Calculated properties

formula; symmetry; method; bulk modulus B [GPa]; observed
Be2ZnS3; Cc, monoclinic; DFT (r2SCAN); 90; -
Hf20KHTe8; P1, triclinic; r2SCAN+rVV10; 55; -
TiSiP2TeO12; P-1, triclinic; r2SCAN+U+rVV10; 62; -
NiCr2O7 (nickel dichromate); Pa-3, cubic; r2SCAN+U; 39; -
YBi7S12; P21/m; r2SCAN+rVV10; 40; -
Ru5Ta3; Pbam, orthorhombic; DFT (r2SCAN); 276; -
Pd2Ni7; Immm, orthorhombic; DFT (r2SCAN); 197; -
Ba3Ta2O8; R-3m; DFT (r2SCAN); 75; -
CsTi21AlSn6Bi4; Amm2; r2SCAN+rVV10; 52; -
Co2NiPt4Au2; C2/m; DFT (r2SCAN); 191; -
Ru2VGe; Fm-3m; r2SCAN+rVV10; 266; -
emplectite (CuBiS2); -; r2SCAN+rVV10; 61; -
UZnSr2O6; P21/c, monoclinic; DFT (r2SCAN); 127; -
YNiGe; I41md; DFT (r2SCAN); 111; -
BiAsO3; P21212, orthorhombic; DFT (r2SCAN); 23; -
ZnY2F8; P21/c, monoclinic; DFT (r2SCAN); 82; -
Sr2TaO4; I4/mmm; r2SCAN+rVV10; 150; -
NiCa2TeO6; P21/c, monoclinic; DFT (r2SCAN); 151; -
AuFe5Mn2N7; R3m, rhombohedral; DFT (r2SCAN); 155; -
Al3Fe2; C2/m, monoclinic; DFT (r2SCAN); 131; -
α-PbO2-type tin dioxide; -; DFT (r2SCAN); 200; bulk modulus 208 GPa (powder, X-ray diffraction in a diamond anvil cell)
SnPt6Zr; Fm-3m, cubic; DFT (r2SCAN); 231; -
Ga2IrCa6; P-62m, hexagonal; DFT (r2SCAN); 38; -
monoclinic strontium carbide; -; DFT (r2SCAN); 48; -